First-principles data

| crystal | space group | system | functional | remark | result | measured |
|---|---|---|---|---|---|---|
| BaFe2P2O8 | P-1 | +1.6% uniaxial strain along [010] | DFT-PBE | - | largest spin moment on one atom 3.578 μB; energy relative to the unstrained cell 0.084 meV/atom; uniaxial stress, positive in tension -0.542 GPa | unstrained BaFe2P2O8 (R-3): ordered moment 5 μB (for Fe, powder neutron diffraction) |
| SrSc2NbO6 | Pmc21 | - | DFT-PBEsol | - | volume 12 Å³ per atom | - |
| tantalum(IV) telluride (TaTe2) | R-3m | - | r2SCAN+rVV10 | - | lowest optical phonon at the zone centre (negative if imaginary) 112.2 cm⁻¹ | - |
| Hg2ZnTe3 | C2 | under biaxial strain of +1% in the (100) plane | PET-OMat-S (machine-learned potential) | - | energy relative to the unstrained cell 0.415 meV/atom; mean in-plane stress, positive in tension 0.211 GPa | - |
| SnSi7C8 | Cm | under +3% shear between [001] and [010] | DFT (LDA) | - | hole mass (harmonic mean over directions) 0.722 m_e; energy relative to the unstrained cell 5.463 meV/atom; shear stress 5.470 GPa | - |
| MgZnO2 | P3m1 | - | HSE06@PBE | - | theoretical band gap 3.5 eV | Mg0.5Zn0.5O (alloy): band gap 4.5 eV (film) |
| InGaN2 | P-4m2 | under +3.6% shear between [110] and [001] | GW (G0W0@PBE) | - | theoretical band gap 0.9 eV | In0.5Ga0.5N (alloy, wurtzite, P63mc): band gap 1.75 eV (film, 295 K, optical absorption) |
| Ti12In2TlSn | P-6m2 | +1.5% [0001] uniaxial strain | DFT-PBEsol | - | mean transverse strain -0.371 % | - |
| FePb2TaO6 | Fm-3m | - | MACE-MPA-0 (machine-learned potential) | - | volume 13 Å³ per atom | - |
| Mo3Ag | Pm-3m | - | EAM (force field) | - | bulk modulus 154 GPa | - |
| Bi2SeTe2 | - | two-dimensional crystal | HSEsol | - | ionization potential 5.9 eV | - |
| NbMoS2Se2 | P-6m2 | under biaxial strain of +3% in the (0001) plane | MS2 | - | theoretical band gap 0.0 eV | - |
| ZnSn3O4 | P4mm | - | PBE+D3(BJ) | - | formation energy -1.3 eV per atom | - |
| MnP-type nickel monosilicide | - | under biaxial strain of +1.2% in the (001) plane | DFT-PBEsol | - | volume 12 Å³ per atom | unstrained NiSi (Pnma): volume 12.09 Å³/atom (diffraction) |
| SnMg | Fm-3m | - | PET-OMat-S (machine-learned potential) | without LO-TO splitting | highest zone-center phonon frequency 202 cm⁻¹ | - |
| CoAg | P-6m2 | -2% uniaxial strain along [11-20] | WC | - | net magnetic moment 0.9 μB per atom | - |